{"formula": "Hf2Ag", "sg": "I4/mmm, no. 139", "xc": "optB88-vdW", "formation enthalpy [eV per atom]": -0.13}
{"formula": "lonsdaleite (carbon)", "xc": "PET-MAD-S 1.6 (machine-learned potential)", "wavenumber of the lowest-lying optical phonon at the Brillouin zone centre (negative if imaginary) [cm-1]": 520.4}
{"formula": "V2Si3C5", "sg": "P3m1, no. 156", "xc": "revTPSS", "calculated energy gap [eV]": 0.00}
{"formula": "h-boron nitride", "expt.": "formation enthalpy -254.4 kJ/mol, or -1.318 eV/atom (hexagonal, 298 K)", "xc": "DFT-LDA", "formation enthalpy [eV per atom]": -1.57}
{"formula": "CoAgCu", "sg": "Imm2, no. 44", "xc": "DFT (PBEsol)", "mean carrier speed at the Fermi energy [10⁵ m/s]": 2.220, "spin polarization around the Fermi energy [%]": -76.43, "maximum site-projected spin moment [Bohr magnetons]": 1.578}
{"formula": "Ti2PbSnO6", "sg": "R-3, no. 148", "xc": "rSCAN", "formation enthalpy [eV per atom]": -2.34}
{"formula": "Li2GaInO4", "sg": "C2/m, no. 12", "xc": "DFT-LDA", "remark": "doubtful", "hole effective mass (harmonic mean over directions) [m_0]": 1.259}
{"formula": "MgCd4ZnS6", "sg": "P3m1", "case": "+1.2% biaxial strain in the (10-10) plane", "xc": "vdW-DF2", "hole effective mass (harmonic mean over directions) [m_0]": 0.471}
{"formula": "rubidium-intercalated graphite (RbC8)", "case": "uniaxially strained by -1.5% along [010]", "expt.": "unstrained RbC8 (Fddd): band gap 0 eV (a metal, no gap)", "xc": "PBE+D3", "calculated energy gap [eV]": 0.00}
{"formula": "SnHgSeTe", "sg": "Pmm2, no. 25", "case": "uniaxially strained by +4.5% along [010]", "xc": "LDA (VWN)", "electronic DOS in a window of about ±0.2 eV centered on the Fermi energy [states/eV per atom]": 0.235, "mean carrier speed at the Fermi energy [10⁵ m/s]": 6.301}
{"formula": "MgCd2Te3", "sg": "I-4m2", "xc": "DFT-LDA", "formation enthalpy [eV per atom]": -0.52}
{"formula": "rocksalt tin monosulfide", "sg": "Fm-3m, no. 225", "expt.": "SnS (Pnma): shear modulus 14.5 GPa (ultrasonic pulse echo), Young's modulus 39.6 GPa (ultrasonic pulse echo), Poisson's ratio 0.37 (ultrasonic pulse echo)", "xc": "CHGNet 0.3.0 (machine-learned potential)", "G_Hill [GPa]": 5.46, "Hill-averaged Young's modulus [GPa]": 15.68, "stiffness matrix element C11 [GPa]": 66.09, "stiffness matrix element C12 [GPa]": 27.40, "stiffness matrix element C44 [GPa]": 1.46, "VRH Poisson's ratio": 0.435}
{"formula": "Co3Cu4Pt", "sg": "P3m1, no. 156", "xc": "DFT (PBEsol)", "electronic DOS in a window of about ±0.2 eV centered on the Fermi energy [states/eV per atom]": 0.646, "spin polarization around the Fermi energy [%]": -48.74, "maximum site-projected spin moment [Bohr magnetons]": 1.640}
{"formula": "WSSe", "case": "sheet, +4% uniaxial strain along a shortest lattice vector, other dimensions held", "xc": "vdW-DF-C09", "hole effective mass (harmonic mean over directions) [m_0]": 2.025, "strain-induced change in total energy [meV/atom]": 18.57, "uniaxial membrane stress (negative in compression) [N/m]": 4.732}
{"formula": "MoVS4", "sg": "P-3m1, no. 164", "case": "uniaxially strained by -0.5% along [1-100]", "xc": "PBE+D3(BJ)", "average transverse strain [%]": 0.096}
{"formula": "stishovite (silica)", "sg": "P42/mnm, no. 136", "case": "+2.4% strain along [110], no Poisson relaxation", "expt.": "unstrained SiO2 (P42/mnm): optical gap 8.75 eV (single crystal, 290 K, optical absorption threshold)", "xc": "DFT (PBEsol)", "calculated energy gap [eV]": 5.02}
{"formula": "Pb2CdAs2", "sg": "Cmc21, no. 36", "case": "sheared by +4.5% between the [100] and [001] axes", "xc": "DFT (PBEsol)", "calculated minimum direct band gap [eV]": 0.554}
{"formula": "AgBiAsI", "sg": "Pm, no. 6", "case": "at p = 1.5 GPa", "xc": "DFT (PBE)", "cell length a [Å]": 4.196, "b lattice parameter [Å]": 4.179, "c lattice constant [Å]": 12.87, "density ρ [g/cm3]": 7.738, "mean distance to the closest neighbouring atom [Å]": 2.844, "mean first-shell distance ⟨R⟩ for the As site [Å]": 2.815}
{"formula": "Co2CuAl", "sg": "Pmmm, no. 47", "case": "at the lattice parameters of Ta2CuAl", "xc": "DFT (PBE)", "mean distance to the closest neighbouring atom [Å]": 2.540, "average distance from the Co site to its 12 nearest neighbors [Å]": 2.833}
{"formula": "InGaAsSb", "sg": "Pmm2", "xc": "PET-OMAD-S (machine-learned potential)", "formation enthalpy [eV per atom]": -0.14}
{"formula": "Pb2ZrSnO6", "sg": "Pmm2, no. 25", "xc": "SevenNet-0 (machine-learned potential)", "wavenumber of the lowest-lying optical phonon at the Brillouin zone centre (negative if imaginary) [cm-1]": -57.09}
{"formula": "germania", "sg": "Ima2, no. 46", "expt.": "GeO2 (phase not stated): formation enthalpy -580 kJ/mol (298 K)", "xc": "DFT (PBEsol)", "formation enthalpy [eV per atom]": -1.63}
{"formula": "AlB3N2P2", "sg": "P3m1", "xc": "DFT-LDA", "m_e* [m_0]": 0.42}
{"formula": "Sb3AsSe3", "sg": "R3m, no. 160", "xc": "r2SCAN meta-GGA", "calculated energy gap [eV]": 1.56}
{"formula": "molybdenum phosphide", "sg": "P-6m2, no. 187", "expt.": "volume 14.35 Å³/atom (diffraction)", "xc": "optB88-vdW", "volume per atom [A^3/atom]": 14.7}
{"formula": "Ta5W5N12", "sg": "P321, no. 150", "xc": "r2SCAN+rVV10", "remark": "doubtful: it includes the strain energy of another functional's geometry", "formation enthalpy [eV per atom]": -0.84}
{"formula": "B1 zirconium nitride", "case": "at p = 10 GPa", "expt.": "ZrN (Fm-3m) at ambient pressure: volume 11.99 Å³/atom (diffraction)", "xc": "r2SCAN meta-GGA", "volume per atom [A^3/atom]": 11.6}
{"formula": "K3BaSe2I", "sg": "P4/mmm, no. 123", "xc": "PET-OMat-S (machine-learned potential)", "formation enthalpy [eV per atom]": -1.36}
{"formula": "CsSe2O6", "sg": "Fd-3m, no. 227", "xc": "DFT (PBE)", "formation enthalpy [eV per atom]": -0.65}
{"formula": "SrCu2S2", "sg": "I4/mmm, no. 139", "xc": "DFT (PBEsol)", "bulk modulus B_0 [GPa]": 81}
{"formula": "Cs6OCl4", "sg": "R-3c, no. 167", "expt.": "volume 38.18 Å³/atom (diffraction)", "xc": "DFT (PBEsol)", "volume per atom [A^3/atom]": 37.2}
{"formula": "HfPtS4", "sg": "P2/m, no. 10", "xc": "rev-vdW-DF2", "shortest Pt–X distance (X in the first shell) [Å]": 2.427, "d_max from Pt to its first coordination shell [Å]": 2.449}